DFT results

HfIrAl2 (010) surface (space group Cmcm), film 14.3 angstroms in thickness / r2SCAN / surface energy: 1.98 J/m²
Au3Ag2Sn2 (001) surface (space group C2/m), film 12.7 angstroms in thickness / HSE06 / density of states within about 0.2 eV of the Fermi level: 0.235 states/eV per atom
Nb3Te4 (space group P6_3/m), Ca_Nb center, 1 out of 12 / PBEsol / substitution energy: -0.63 eV
ScNi2Cu4 (101) surface (space group I4/mmm), film 3.7 angstroms in thickness / r2SCAN / work function: 4.72 eV
Cd2SnS2Se (11-20) surface (space group P3m1), film 7.9 angstroms in thickness / HISS / ionization potential: 5.17 eV
delafossite AgAlO2 (space group R-3m), Hg substituting for Ag, 1 in 7 / TASK / calculated widest gap near the Fermi level: 1.076 eV / calculated gap between filled and empty levels: 0.000 eV [experiment: undoped AgAlO2 (3-layer polytype, R-3m): band gap = 3.2 eV (powder, diffuse reflectance)]
CaLa5 (space group P4/mmm) / PBEsol / elastic constant C33: 39.76 GPa / elastic constant C44: 20.55 GPa / Poisson's ratio (Hill average): 0.246 / longitudinal speed of sound in a polycrystal: 2.807 km/s / transverse speed of sound in a polycrystal: 1.629 km/s / elastic Debye temperature: 164.7 K
Mg2HfPt3 (space group P-3m1), neutral V_Mg center (next to 3 Hf, 3 Mg and 8 Pt), 36-atom supercell, referenced to the pure elements / PET-OMAD-S (machine-learned potential) / defect formation energy: 2.32 eV
CaGa2SnO6 (space group R-3) / HISS / bulk modulus: 128 GPa
MoWSb3 (space group Cm) / SCAN / density of states within about 0.4 eV of the Fermi level: 0.451 states/eV per atom
Ca3Ni4Si4 (space group I-43m), neutral Si_Ni center, 33-atom supercell, referenced to the pure elements / r²SCAN+rVV10 / defect formation energy: 1.08 eV
Hf4ON4 (space group I4/m) / MACE-MPA-0 (machine-learned potential) / elastic constant C44: 117.4 GPa / highest zone-centre vibration of the computed cell: 480.1 cm⁻¹ / energy of mixing from Hf4O5 and Hf4N5 in the I4/m structure: -81.20 meV/atom / Poisson's ratio (Hill average): 0.269 / longitudinal speed of sound in a polycrystal: 5.468 km/s / transverse speed of sound in a polycrystal: 3.073 km/s
Cu2AlBS4 (space group I-4), (100) surface, 7.6 Å film / LDA / ionization potential: 5.68 eV
Ca2Mg5Y (100) surface (space group I4/mmm), film 5.3 angstroms in thickness / r2SCAN / surface energy: 0.74 J/m²
Ti3Ni2 (space group P4/mmm), (101) surface, 8.7 Å film / PET-OMat-S (machine-learned potential) / surface energy: 2.00 J/m²
VFe4AlSi2 (space group R-3m), Mo substituting for V, 1 in 4 / MS-PBEl (remark: doubtful: the moment doesn't fit the electron count, so bands are partly filled on this k-mesh) / net spin moment of the cell: 0.852 μB / largest spin moment on one atom: 0.238 μB
rock-salt HfN, Sb_Hf center, 1 out of 27 / r2SCAN / density of states within about 0.4 eV of the Fermi level: 0.283 states/eV per atom
CaZnSn (110) surface (space group F-43m), film 7.0 angstroms in thickness / r2SCAN / mean distance to the nearest neighbour: 2.789 Å / distance between the film's outermost nuclei: 6.071 Å / shortest distance between two atoms: 2.579 Å
Rb2PuCl6 (space group P-3m1) / HLE16 / largest spin moment on one atom: 5.019 μB
Rh4Pt (space group I4/m) / r2SCAN / calculated band gap: 0.00 eV
Sc5Pd4Al (space group P4/mmm), (110) surface, 7.0 Å film / MACE-MPA-0 (machine-learned potential) / surface energy: 1.13 J/m²
Ba4PBiO (space group I4mm), (100) surface, 10.2 Å film / r²SCAN+rVV10 (remark: doubtful: it includes the strain energy of another functional's geometry) / surface energy: 0.59 J/m²
ScNb2B4 (010) surface (space group Immm), film 8.4 angstroms in thickness / r²SCAN+rVV10 / work function: 4.33 eV
InAlSb2 (010) surface (space group Cm), film 8.4 angstroms in thickness / PBEsol / mean distance to the nearest neighbour: 2.784 Å / distance between the film's outermost nuclei: 6.286 Å / shortest distance between two atoms: 2.688 Å
Ti3C2O (space group C2/m), (010) surface, 9.1 Å film / HISS / work function: 3.01 eV
Pd5Ge (space group C2/m), (110) surface, 13.3 Å film / HISS / calculated band gap: 0.00 eV
scheelite-type RbO4I / HSE06 / volume: 19.7 Å³ per atom [experiment: volume = 19.04 Å³/atom (diffraction)]
TiIrSi (space group Pnma), Au_Ir center, 1 out of 8 / vdW-DF-cx (remark: doubtful: it includes the strain energy of another functional's geometry) / substitution energy: 1.44 eV
Ta4CoSi (space group P4/mcc) / r2SCAN / lattice constant a: 6.170 Å / lattice constant c: 4.972 Å [experiment: a = 6.178, c = 4.984 Å (polycrystal, 300 K, powder X-ray Rietveld)]
Hf3Pd2NiGaAl2, (010)-oriented slab, ~12 Å thick ({10-10} of the parent hexagonal lattice) / HSE12 / calculated band gap: 0.00 eV
Sc3Pd2 (space group R-3), W_Sc center (10-fold site), 1 out of 18 / r²SCAN+SOC / substitution energy: 2.76 eV
AgHg2AlTe4 (space group I-42m) / PBEsol / shear modulus (Hill average): 15.61 GPa / Young's modulus (Hill average): 42.05 GPa / elastic constant C11: 59.25 GPa / elastic constant C12: 39.17 GPa / elastic constant C13: 39.46 GPa